First-principles data

According to r2SCAN+rVV10, Mg2PdSb in Fm-3m has a calculated energy band gap of 0.0 eV.
At the HSE06 level, BaAg2SiO4 in I-42m shows a calculated direct band gap of 3.18 eV, a crystal density of 6.24 g/cm3 and a decomposition energy ΔEd (compound minus competing phases) of 82 meV per atom.
At the PBE level, PrSi2 in I41/amd shows a modulus of rigidity of 26 GPa and a Young's modulus (Y) of 70 GPa.
At the GW (G0W0@r2SCAN) level, Ba2OSe in P4/nmm (start: r²SCAN) shows a calculated energy band gap of 3.7 eV.
According to r²SCAN, wurtzite InP in P63mc has a net spin moment of 0.0 μB/atom.
According to r2SCAN+rVV10, Ba2Cu3O4Cl2 in I4/mmm has a decomposition energy ΔEd (compound minus competing phases) of 16 meV per atom.
At the r2SCAN+D4 level, NO2 in Im-3 shows a net spin moment of 0.0 μB/atom.
At the r²SCAN level, LiMnGaAs2 in P-4m2 shows a highest magnetic moment on any atom of 3.95 μ_B, a μ0M of 0.00 T and a ferromagnetic stabilization energy relative to the lowest competing magnetic order of -255 meV per magnetic atom.
At the PBE level, Li6BeSi2 in P3m1 shows a crystal density of 1.48 g/cm3, a decomposition energy ΔEd (compound minus competing phases) of 37 meV per atom, an atomization energy per atom of 2.70 eV/atom and a density of states at the Fermi energy of 0.16 per eV per atom.
At the PBE level, MnRhP in P-62m shows a highest magnetic moment on any atom of 3.12 μ_B, a μ0M of 0.91 T, an absolute spin polarisation at the Fermi level of 69 % and a ferromagnetic stabilization energy relative to the lowest competing magnetic order of 78 meV per magnetic atom. In experiments on MnRhP (P-62m), the saturation moment per atom is 1 μB (4.2 K, magnetization).
According to r2SCAN+rVV10, AgBi2F12 in P-1 has a formation energy from the elements of -1.9 eV/atom.
According to r²SCAN, LiHS in P213 has a mean atomic volume of 16 A^3/atom. As measured, LiHS (Ama2) has a volume of 15.90 Å³/atom (diffraction).
At the r²SCAN level, W4Fe3Co2Si3 in Amm2 shows a net spin moment of 0.6 μB/atom.
According to PBE, CrIr3 in Pm-3m has a crystal density of 18.74 g/cm3, a decomposition energy ΔEd (compound minus competing phases) of -109 meV per atom, an atomization energy per atom of 6.76 eV/atom and a density of states at the Fermi energy of 0.76 per eV per atom.
At the r²SCAN level, MgCo2AlSe4 in I-4 shows a crystal density of 4.42 g/cm3 and an atomization energy per atom of 3.84 eV/atom.
According to PBE, AgPdCrF6 in R3 has a net spin moment of 0.1 μB/atom.
According to r²SCAN, LaNiSn in Pnma has a mean atomic volume of 22 A^3/atom.
At the r²SCAN level, MoCoPd6 in P63/mmc shows a highest magnetic moment on any atom of 2.41 μ_B, a μ0M of 0.00 T, an absolute spin polarisation at the Fermi level of 0.0 % and a ferromagnetic stabilization energy relative to the lowest competing magnetic order of -111.7 meV per magnetic atom.
At the r²SCAN level, Pd2CoGa in I4/mmm shows a highest magnetic moment on any atom of 2.05 μ_B, a μ0M of 0.45 T, an absolute spin polarisation at the Fermi level of 13 % and a ferromagnetic stabilization energy relative to the lowest competing magnetic order of 69 meV per magnetic atom.
According to r²SCAN, shandite-type Ni3Pb2Se2 has a crystal density of 9.39 g/cm3, a decomposition energy ΔEd (compound minus competing phases) of 115 meV per atom, an atomization energy per atom of 3.79 eV/atom and a density of states at the Fermi energy of 0.48 per eV per atom.
At the r²SCAN level, CaYIr4B4 in F222 shows a modulus of rigidity of 55 GPa and a Young's modulus (Y) of 152 GPa.
According to PBE, Rb2NiMnBr6 in Fm-3m (compare: mixture) has a DFT-PBE atomic volume of 28.94 A^3/atom, a ΔEf (PBE) of -1.038 eV/atom and a PBE maximum on-site magnetic moment of 4.16 μ_B.
At the G0W0@r2SCAN level, CaF2·6H2O in R-3 shows a calculated Eg,dir − Eg (G0W0, no excitonic effects) of 0.03 eV.
At the HSE06 level, CsCuMg2Se3 in P42/mmc shows a mean atomic volume of 27 A^3/atom.
At the HSE06 level, Ruddlesden–Popper K2NiF4 shows a net spin moment of 0.0 μB/atom.
According to r²SCAN, PbZrS3 in Pnma has a formation energy from the elements of -1.3 eV/atom.
According to PBE, Eu2Mn2S3I2 in P-3m1 has a highest magnetic moment on any atom of 6.65 μ_B, a μ0M of 0.19 T, an absolute spin polarisation at the Fermi level of 100 % and a ferromagnetic stabilization energy relative to the lowest competing magnetic order of -45.6 meV per magnetic atom.
According to r²SCAN, K5Na3S4 in I-42m has a mean atomic volume of 30 A^3/atom.
At the r2SCAN with the coupling to phonons level, BaCu2As2 in I4/mmm shows a r2SCAN Sommerfeld coefficient of 12.89 mJ/(mol K²).
At the HSE06 level, RbCuF4 in I4/mcm shows a calculated direct band gap of 3.45 eV and a crystal density of 4.22 g/cm3.
At the vdW-DF-cx level, HfNF in P4/nmm shows a calculated energy band gap of 1.8 eV.
According to r2SCAN+rVV10, TlCd4AsSe4 in R3m (spin polarization neglected) has a mean atomic volume of 29 A^3/atom.